Boltzmann equation in r2SCAN gives CaAl2O4-II a ratio of coherence conductivity κ_c to total lattice thermal conductivity κ_L at 300 K (BTE with the r2SCAN functional) of 31.19 % and an average phonon linewidth-to-frequency ratio at 300 K from the Boltzmann transport equation with r2SCAN of 2.11 %.

DFT (r2SCAN) predicts that TaNiGa in Cmcm has a maximum magnetic moment on an individual atom of 0.32 μ_B, a saturation magnetisation μ_0M_s of 0.17 T, an absolute value of the spin polarization at E_F of 5 % and an E(lowest non-FM order) − E(FM) of 6 meV per magnetic atom.

r2SCAN+rVV10 gives the matlockite-type BiOI (001) surface an ionization energy of 6.60 eV.

DFT (r2SCAN) gives delafossite AgInO2 a heat of formation of -1.24 eV atom⁻¹.

r2SCAN+rVV10, at 300 K with vibrations predicts that 2H-WS2 in P63/mmc has a r2SCAN volume at 300 K including vibrational effects of 18.26 Å³ per atom. Experimentally, it has a volume of 17.68 Å³/atom (diffraction).

DFT (r2SCAN) gives BeMnO3 in R-3c a maximum magnetic moment on an individual atom of 2.42 μ_B, a saturation magnetisation μ_0M_s of 0.00 T and an E(lowest non-FM order) − E(FM) of -53 meV per magnetic atom.

r2SCAN+rVV10 gives WMoIrB2 in Imm2 a volume per atom of 11.2 Å³ per atom.

DFT (r2SCAN) gives Sn3Ge5Si2O20 in P2 a magnetic moment per atom of 0.00 Bohr magnetons per atom.

DFT (r2SCAN) predicts that Co3Be17Al4 in P-43m has a magnetic moment per atom of 0.00 Bohr magnetons per atom.

r2SCAN, quasi-harmonic to first order predicts that Cu2MgHfO4 in P2/m has an α_V/3 at 300 K (r2SCAN) of 3.8 ppm/°C, a mean linear CTE (300–1000 K, r2SCAN) of 5.3 ppm/°C, a mode-averaged Grüneisen parameter at 300 K calculated with the r²SCAN functional of 0.56 and an isochoric temperature derivative of pressure at 300 K from r2SCAN of 1.46 MPa/K.

strained cells' levels (r2SCAN, without spin-orbit coupling) gives NiAs-type MgTe a CBM deformation potential E_def of 1.2 eV.

PBEsol, with the gap widened to HSE06's gives PdO2 in P-3m1 (carriers: holes) an electronic dielectric constant with a scissor shift to the HSE06 band gap of 8.0 and a static relative permittivity ε_r with the bandgap opened to match HSE06 of 10.9.